Computed values

Q: What does LAK give for Nd3Te4 (I-43d)?
A: The a-axis length is 9.731 Å.
In the lab, Nd3Te4 (I-43d) shows a = 9.43 Å (diffraction).

Task: estimate the SCAN result for KNb3O8 (No. 63).
Answer: a-axis length 3.787 Å, b-axis length 21.175 Å and unit-cell edge length c 8.958 Å
As measured, it has a = 3.799, b = 21.16, c = 8.903 Å (diffraction, on the paper's own axes).